First-principles data

SevenNet-l3i5 (machine-learned potential) predicts that Ru2PtAgAl (I4mm) has a bulk modulus of 167 GPa.
SevenNet-0 (machine-learned potential) gives rhombohedral intermetallic NiPt (R-3m, #166) (+2% biaxial strain in the (0001) plane) a volume of 13.8 Å³/atom.
r2SCAN+rVV10 predicts that orthorhombic strontium titanium oxide SrTiO3 (Imma, #74) (-0.8% biaxial strain in the (001) plane) (remark: doubtful) has a hole mass (harmonic mean over directions) of 1.424 m_e.
PBEsol gives Ba2FeTaO6 (P4/mmm) (at 6 GPa) a volume of 12.6 Å³/atom.
PBEsol+U gives orthorhombic manganese nickel chloride MnNiCl4 (Cmmm, #65) (+0.75% shear strain between [001] and [010]) a largest spin moment on one atom of 4.580 μB.
EAM (force field) gives tetragonal intermetallic Cu15Al4 (P4/mmm, #123) (+4.5% biaxial strain in the (001) plane, other dimensions held) an energy relative to the unstrained cell of 42.30 meV/atom and a mean in-plane stress, positive in tension of 11.46 GPa.
PET-MAD-S 1.6+D3(BJ) (machine-learned potential) gives tetragonal cesium tin lead chloride Cs2SnPbCl6 (P4/mmm, #123) (+2% biaxial strain in the (001) plane) a volume of 36.1 Å³/atom.
GLLB-SC predicts that tetragonal hafnium tin oxide Hf3SnO8 (P4/mmm, #123) has a mean electron effective mass of 0.46 m_e.
PBE predicts that Ta2SbAsO10 (Pm) (at 10 GPa) has a volume of 12.9 Å³/atom.
PBEsol gives tetragonal hafnium germanide Hf3Ge2 (P4/mbm, #127) (+2.4% uniaxial strain along [110]) a theoretical band gap of 0.00 eV. Experimentally, unstrained Hf3Ge2 (P4/mbm) has a band gap of 0 eV (metallic, no gap).
r2SCAN+D4 predicts that Cu2AlGaO4 (Imm2) (+1% biaxial strain in the (001) plane) has a mean electron effective mass of 0.56 m_e.
PET-OMat-S (machine-learned potential) gives monoclinic ordered In1.5Ga0.5SbBi (Cm, #8) a shear modulus (Hill average) of 16.37 GPa and a Young's modulus (Hill average) of 42.19 GPa.